First-principles data

With HSE06, we obtain for keatite (SiO2) [P43212] (+3.6% shear strain between [001] and [110]) a calculated minimum vertical band gap of 7.493 eV. When unstrained SiO2 (P42/mnm) is measured, the optical gap is 8.75 eV (single crystal, 290 K, optical absorption threshold).
Calculations on MgHgZnS3 [Imm2] with HSE06 yield a calculated minimum vertical band gap of 2.276 eV.